DFT results

r²SCAN + spin-orbit coupling gives Cs₂Pt(SeO₃)₂ [C2/m] a spin splitting of the valence band of 0.00 meV, a spin-splitting parameter α of the valence band of 0.00 eV Å, a spin splitting of the conduction band of 0.00 meV and a linear spin-splitting coefficient of the conduction band of 0.00 eV Å.
r2SCAN meta-GGA predicts that Y3Mg3Ir2Ag [P-62m] has an E_form of -0.56 eV/atom.
r²SCAN+rVV10 predicts that Sc6Sb5Te [C2/m] has a reflectance at a wavelength of 450 nm of 43 %, a reflectance at a wavelength of 550 nm of 43 %, a reflectance at a wavelength of 633 nm of 42 % and a reflectance at a wavelength of 650 nm of 42 %.
GW (G0W0@r²SCAN) predicts that BaSe3 [P-421m] has a calculated direct band gap of 2.37 eV, a quasiparticle weight at the valence band maximum of 0.76, a QP weight at the CBM of 0.78, a calculated energy gap including spin-orbit interaction of 2.22 eV and a calculated smallest same-k valence-to-conduction gap with SOC of 2.32 eV. Experiment gives it a smallest direct gap of 1.7 eV (powder, optical absorption edge) and a band gap of 1.6 eV (powder, optical absorption edge).
r2SCAN meta-GGA gives BaRhH₃ [C222₁] a ⟨V_Bader⟩(Ba) of 26.2 Å^3, a ⟨V_Bader⟩(Rh) of 24.6 Å^3 and a ⟨V_Bader⟩(H) of 7.4 Å^3.
r2SCAN meta-GGA gives LaPt₂Ga₂ [P4/nmm] (remark: elastically unstable) a stiffness coefficient c11 of 156 GPa, a stiffness coefficient c12 of 88.1 GPa, a stiffness coefficient c13 of 127 GPa, a stiffness coefficient c33 of 157 GPa, a stiffness coefficient c44 of 36.9 GPa and a stiffness coefficient c66 of -19.5 GPa.
r2SCAN meta-GGA predicts that Na₂Sc₂Bi₂O [I4/mmm] has a 400–700 nm absorption cross section per volume of a sphere in water in the small-particle limit of 10 μm²/μm³ and a 700–1350 nm absorption cross section per volume of a sphere in water in the small-particle limit of 5.2 μm²/μm³.
r2SCAN meta-GGA predicts that CaRhO₃ [P2₁/m] has an ωp of 0.62 eV, an RMS Fermi velocity of 0.92 ×10⁵ m/s, a figure of merit ρ0λ of 127 ×10⁻¹⁶ Ω m², a lowest Drude plasma frequency of 0.36 eV, a Drude plasma energy (maximum over directions) of 0.82 eV and a resistivity scaling figure of merit ρλ for the best axis of 77.2 ×10⁻¹⁶ Ω m².